Calculations on the (11-20) surface of IrB (space group P-6m2) (7.5 Å film) with DFT-HSE06 yield a calculated bandgap energy of 0.00 eV.

With DFT-PBEsol, we obtain for Hf2ZrTiN4 (space group C2/m) a volume of 11.0 A^3/atom.

With PET-OMAD-S (machine-learned potential), we obtain for Sc<sub>4</sub>Zn<sub>3</sub>Al (space group No. 166) a softest optical mode frequency at q = 0 (negative if unstable) of 98.00 cm^-1.

Calculations on gallium on the arsenic site in Ba<sub>3</sub>Ca<sub>3</sub>As<sub>2</sub>P<sub>4</sub> (space group No. 189) (1 in 6) with DFT-r2SCAN yield a net spin magnetic moment per cell of 2 μB and a maximum atom-resolved spin moment of 0.387 μB.

Calculations on nitrogen on the oxygen site (next to 1 Zr) in SrLa<sub>2</sub>ZrO<sub>6</sub> (space group No. 146) (16.7% N) with DFT-HSE06 yield a calculated largest E<sub>g</sub> near the Fermi energy of 2.512 eV, a calculated occupied-unoccupied gap of 1.979 eV, a net spin magnetic moment per cell of 1 μB and a maximum atom-resolved spin moment of 0.737 μB.

With DFT-HSE06, we obtain for cadmium on the calcium site in CaMnF<sub>5</sub> (space group No. 15) (1 in 4) (remark: not the ground state) a calculated occupied-unoccupied gap of 2.850 eV, a net spin magnetic moment per cell of 16 μB and a maximum atom-resolved spin moment of 3.762 μB.

Calculations on an isolated sheet of GaS (space group No. 12) (3 layers) with r2SCAN+D3(BJ) yield an average distance from each atom to its closest neighbor of 2.331 angstrom, a thickness d from the bottommost to the topmost atom of 18.54 angstrom and a mean interlayer d-spacing of 6.752 angstrom.

As measured, MgGeN2 (Pna21) has a band gap of 4.28 eV (film, optical transmittance). Calculations on MgGeN<sub>2</sub>(110) surface (space group No. 122) (8.3 Å film) with DFT-HSE06 yield a calculated bandgap energy of 3.07 eV.

Calculations on ordered Sr<sub>0.5</sub>Ca<sub>0.5</sub>InAlTe<sub>0.5</sub>Se<sub>3.5</sub> (space group No. 1) with DFT (LDA) (remark: doubtful: it includes the strain energy of another functional's geometry) yield a ΔE<sub>mix</sub> vs. P422 SrCaIn<sub>2</sub>Al<sub>2</sub>Te<sub>8</sub> and P422 SrCaIn<sub>2</sub>Al<sub>2</sub>Se<sub>8</sub> of 7.332 meV per atom.

Calculations on Fe<sub>7</sub>Co (space group No. 225) with DFT-HSE06 yield a net magnetization of 2.66 μB per atom.

Calculations on La<sub>2</sub>Ni<sub>3</sub>Si<sub>2</sub> (space group No. 12) with r2SCAN+rVV10 yield a density of states within about 0.2 eV of the Fermi energy of 0.683 states/eV per atom.

With DFT-PBEsol, we obtain for Al<sub>2</sub>GaB<sub>3</sub>N<sub>6</sub> (space group No. 157) a volume of 8.3 A^3/atom.

Calculations on Ag<sub>5</sub>Cu<sub>4</sub> (space group No. 139) with HSEsol yield a density of states within about 0.4 eV of the Fermi energy of 0.244 states/eV per atom.

Calculations on the (11-20) surface of Pb4SSe2Te (space group R3m) (8.7 Å film) with HSE03 yield a conduction band minimum below the vacuum level of 3.36 eV.

Calculations on Ir<sub>2</sub>CoAl (space group No. 156) with DFT-PBEsol yield a softest optical mode frequency at q = 0 (negative if unstable) of 75.22 cm^-1.

With HISS+SOC, we obtain for a (110) film of TaNiGa (about 12 Å thick, with In for the outermost Ga) a calculated bandgap energy of 0.00 eV.

Calculations on Ca4Co4BC3 (space group I4mm) with DFT-PBEsol yield a density of states within about 0.4 eV of the Fermi energy of 0.487 states/eV per atom and a ΔE<sub>mix</sub> vs. P4/nmm CaCoC and P4/nmm CaCoB of 3.158 meV per atom.

Calculations on a neutral gallium-on-indium antisite defect in InGaAlSb<sub>3</sub> (space group No. 8) (36-atom cell) with DFT-r2SCAN yield a mean radial shift ⟨Δr⟩ of the defect's first neighbours (negative if inward) of -0.128 angstrom and a greatest distance moved by any host atom of 0.142 angstrom.

Calculations on CoPdNi<sub>4</sub>(11-20) surface (space group No. 156) (3.8 Å film) with AM05 (remark: doubtful: it includes the strain energy of another functional's geometry) yield a γ<sub>surf</sub> of 2.77 J/m^2.

With vdW-DF-cx, we obtain for barium on the hafnium site (15-fold site) in Hf<sub>5</sub>Si<sub>3</sub> (space group No. 162) (1 in 30) a density of states within about 0.4 eV of the Fermi energy of 0.537 states/eV per atom.

Calculations on YHfTiRh<sub>3</sub> (space group No. 139) with DFT-r2SCAN yield an E<sub>form</sub> of -0.88 eV per atom.

Calculations on La3GeS2 (space group Immm) with MACE-MPA-0 (machine-learned potential) yield an incompressibility of 67 GPa.

Calculations on a neutral sulfur-site vacancy (next to 1 Sn and 2 W) in a sheet of SnWMoS<sub>6</sub> (27-atom cell) with LAK yield an E<sub>vac</sub> − E<sub>VBM</sub> of 5.60 eV.

Calculations on beryllium on the aluminum site (site 2 of 5) in GaAl<sub>5</sub>As<sub>3</sub>Sb<sub>3</sub> (space group No. 6) (1 in 20) with DFT-HSE06 yield a calculated largest E<sub>g</sub> near the Fermi energy of 1.270 eV and a calculated occupied-unoccupied gap of 0.000 eV.

Calculations on the (110) surface of Ce2Ru2Al (space group Cmce) (10.1 Å film) with r2SCAN+SOC (remark: doubtful: the cells may differ in a second way, such as a distortion that only some of them made, so their differences needn't come from the stated change) yield a density of states within about 0.2 eV of the Fermi energy of 1.322 states/eV per atom.

Calculations on silicon on the germanium site in Zr<sub>2</sub>Fe<sub>3</sub>Ge (space group No. 194) (1 in 6) with DFT-r2SCAN yield a density of states within about 0.4 eV of the Fermi energy of 0.496 states/eV per atom, a spin polarisation of the electronic states near the Fermi level of -3.23 %, a net spin magnetic moment per cell of 27.49 μB and a maximum atom-resolved spin moment of 2.351 μB.

With DFT-r2SCAN, we obtain for NiAl<sub>5</sub> (space group No. 164) a density of states within about 0.2 eV of the Fermi energy of 0.372 states/eV per atom.

With PBEsol+D3(BJ), we obtain for Mg<sub>2</sub>AgAlS<sub>4</sub>(100) surface (space group No. 121) (5.7 Å film) (remark: doubtful: it includes the strain energy of another functional's geometry) a γ<sub>surf</sub> of 1.16 J/m^2.

With SevenNet-0 (machine-learned potential), we obtain for InAl<sub>2</sub>P<sub>2</sub>Sb(11-20) surface (space group No. 156) (6.1 Å film) a γ<sub>surf</sub> of 0.47 J/m^2.

With WC, we obtain for SrMg<sub>3</sub>SnN<sub>4</sub> (space group No. 8) a CBM effective mass of 0.17 m0.

Calculations on RbAgGaF<sub>6</sub> (space group No. 5) with SevenNet-0 (machine-learned potential) (remark: doubtful) yield a Hill shear modulus of 8.57 GPa, a Hill-averaged Young's modulus of 23.16 GPa, an elastic tensor component C<sub>11</sub> of 52.25 GPa, an elastic tensor component C<sub>12</sub> of 36.74 GPa, an elastic tensor component C<sub>13</sub> of 12.58 GPa and an elastic tensor component C<sub>33</sub> of 28.83 GPa.

Experimentally, Ti3Ga (P63/mmc) has a volume of 16.54 Å³/atom (diffraction). With DFT-PBEsol, we obtain for Ti<sub>3</sub>Ga (space group No. 59) a volume of 15.8 A^3/atom.